Calculated properties

TaCu [P4/mmm] / revPBE / theoretical band gap: 0.00 eV
trigonal Mn$_{2}$Sb$_{2}$Sc [P-3m1, #164] / PBEsol / formation energy: -0.14 eV/atom
cubic FePd [Pm-3m, #221], on the lattice of CoFe / PBE / magnetic moment: 1.61 μB/atom [lab value: unstrained Fe0.5Pd0.5 (alloy, Fm-3m): saturation moment per atom 1.586 μB]
HfPtSi2 [Pmn21], -3.6% biaxial strain in the (001) plane / rev-vdW-DF2 / density of states within about 0.2 eV of the Fermi level: 0.327 states/eV per atom
trigonal CdMgS$_{4}$Zn$_{2}$ [P3m1, #156] / PBEsol / volume: 21.4 Å³/atom
AgSbVO4 [P4322] / PBE+U / lattice constant a: 6.547 Å / lattice constant c: 9.046 Å
orthorhombic CoFeNi [Imm2, #44] / PBEsol / lattice constant a: 2.445 Å / lattice constant b: 3.515 Å / lattice constant c: 7.457 Å / density: 8.991 g/cm³ / mean distance to the nearest neighbour: 2.445 Å / shortest distance from Fe to its first shell of neighbours: 2.445 Å
orthorhombic CoH$_{3}$Ru [Cmcm, #63] / optB86b-vdW / density of states within about 0.2 eV of the Fermi level: 0.735 states/eV per atom / spin polarisation near the Fermi level: -60.65 % / largest spin moment on one atom: 1.394 μB
orthorhombic Cu$_{3}$Rh [Cmmm, #65], +1.5% biaxial strain in the (001) plane, other dimensions held / PBEsol (remark: without LO-TO splitting) / highest zone-center phonon: 259 cm-1
ZnO (zinc monoxide) / TPSS / electron effective mass: 0.16 m_e [lab value: electron mass 0.24 mₑ]
rhombohedral B$_{2}$MgO$_{6}$Zr [R-3, #148], -0.75% biaxial strain in the (0001) plane / PBEsol / volume: 9.8 Å³/atom
rhombohedral ILuPRb [R3m, #160], at 4 GPa / PBEsol / volume: 28.5 Å³/atom
tetragonal K$_{2}$PdF$_{4}$ (potassium tetrafluoropalladate(II)) [P4/mmm, #123] / PBEsol / volume: 18.1 Å³/atom
Mn2HfTiO6 [R3] / r2SCAN / largest spin moment on one atom: 4.365 μB
alpha-trizinc diphosphide, +2% biaxial strain in the (001) plane, other dimensions held / PBEsol / theoretical smallest direct gap: 0.175 eV [lab value: unstrained Zn3P2 (tetragonal, P42/nmc): band gap 1.5 eV (direct)]
rhombohedral SbZn$_{5}$ [R32, #155] / revPBE / density of states within about 0.2 eV of the Fermi level: 0.282 states/eV per atom
fluorite-type Al2Cu [Fm-3m], -3% biaxial strain in the (001) plane, other dimensions held / EAM (force field) (remark: without LO-TO splitting) / highest zone-center phonon: 374 cm-1
rock-salt LaS [Fm-3m] / PBEsol+SOC / density of states within about 0.2 eV of the Fermi level: 0.591 states/eV per atom / mean Fermi velocity: 6.737 10⁵ m/s
Sn5Ge11 [Pm], +0.8% biaxial strain in the (001) plane / HSE06 (remark: doubtful: the step to a band edge, which was taken from another method's bands, may not hold here) / theoretical band gap: 0.00 eV
hexagonal AlO$_{6}$ScY$_{2}$ [P-6m2, #187], -0.5% biaxial strain in the (0001) plane / PBEsol / energy relative to the unstrained cell: 0.530 meV/atom / mean in-plane stress, positive in tension: -1.350 GPa
trigonal ordered In$_{0.5}$Ga$_{0.5}$N [P3m1, #156], at 9 GPa / WC (remark: without LO-TO splitting) / highest zone-center phonon: 693 cm-1
YFe3 [R-3m], -0.75% uniaxial strain along [0001] / r2SCAN / volume: 15.7 Å³/atom
cubic K$_{3}$O$_{12}$W$_{4}$ [Im-3m, #229] / PET-OMAD-S (machine-learned potential) / shear modulus (Hill average): 127.2 GPa / Young's modulus (Hill average): 319.4 GPa / elastic constant C11: 491.3 GPa / elastic constant C12: 80.36 GPa / elastic constant C44: 91.36 GPa / Poisson's ratio (Hill average): 0.255
SbI$_{3}$ (antimony(III) iodide), nanosheet / PBE+D3(BJ) / electron affinity: 3.80 eV